ordered In₀.₈Al₀.₂P₀.₂As₀.₈ (#119), Sn substituting for In (Sn_In) (next to 2 As and 2 P), 1 in 12; DFT (r2SCAN); unit-cell parameter a: 4.240 Å; unit-cell edge length c: 30.04 Å; average distance from the dopant site to its 4 nearest neighbors: 2.645 Å; change in cell volume per atom: 1.112 %
FePt₃ (#123), Cr substituting for Fe (Cr_Fe), 1 in 8; DFT (r2SCAN); electronic DOS in a window of about ±0.4 eV centered on the Fermi energy: 0.761 states/eV per atom; spin polarization near EF: -11.27 %; net μ_spin per cell: 2.112 Bohr magnetons; highest spin magnetic moment among all atomic sites: 3.539 Bohr magnetons
ordered Na₀.₅Li₀.₅RaAgAs₂ (#21); SCAN+rVV10; computed E_gap: 0.0 eV
InGaP2 (Pmc21), (110) surface, 10.3 Å film; MGGAC; valence band maximum below the vacuum level: 5.8 eV
RaTe (Fm-3m); hybrid DFT (HSE06); computed E_gap: 2.6 eV
Ba2BiSbO6 (C2/m), (010) surface, 6.0 Å film; DFT (r2SCAN); surface formation energy: 0.8 J/m^2
PtCu₆ (#139); DFT (r2SCAN); atomic volume: 12 Å3/atom
YTiO₃ (#161); hybrid DFT (HSE06); atomic volume: 12 Å3/atom; vs measured: YTiO3 (Pnma): volume = 11.47 Å³/atom (127 K, diffraction)
GdNiAl (101̄0) (#189), 11.8 Å film; DFT (PBEsol); mean nearest-neighbour distance: 2.620 Å; film thickness (nucleus to nucleus): 10.80 Å; shortest interatomic distance: 2.484 Å
CsLaTeS (#1); hybrid DFT (HSE06); average distance from Te to its 3 nearest neighbors: 3.260 Å
Pt₇Sn₃ (100) (#12), 7.6 Å film; hybrid DFT (HSE06); electronic DOS in a window of about ±0.2 eV centered on the Fermi energy: 0.348 states/eV per atom
Ga4Al2N3P3 (R3); DFT (PBEsol); E_f: -0.4 eV atom⁻¹
FeCo₂Ga (#225), Ta substituting for Ga (Ta_Ga), 1 in 8; DFT (PBEsol); substitution energy: 0.7 eV
TaVW₄Mo₂ (#115), neutral antisite W on the Mo sublattice (W_Mo), 32-atom cell, from the pure elements; DFT (PBEsol); E_form: 0.1 eV
HfTiGe (P31m), neutral Ti vacancy, 27-atom cell; hybrid DFT (HSE06); electronic DOS in a window of about ±0.4 eV centered on the Fermi energy: 0.522 states/eV per atom
Ag₃AsS₄ (#31); PET-OMAD-S (machine-learned potential); atomic volume: 22 Å3/atom; vs measured: volume = 22.33 Å³/atom (diffraction)